Computed values

[PBEsol] La2O3 (Pnma, orthorhombic), -0.5% biaxial strain parallel to (100): average volume per atom = 15.3 Å^3/atom [measured: unstrained La2O3 (Ia-3): volume = 18.62 Å³/atom (diffraction)]
[SCAN+rVV10] C6H14Cl4CoAs2 (P21/c, monoclinic): maximum site-projected spin moment = 2.573 μ_B
[PBEsol+SOC] YCuF6 (R-3m, rhombohedral): maximum site-projected spin moment = 1.064 μ_B, maximum absolute m_orb over all atomic sites = 0.085 μ_B
[MACE-MPA-0 (machine-learned potential)] Al3B3As4Sb2 (P3m1) (remark: without LO-TO splitting): ω_max(Γ) = 470 cm^-1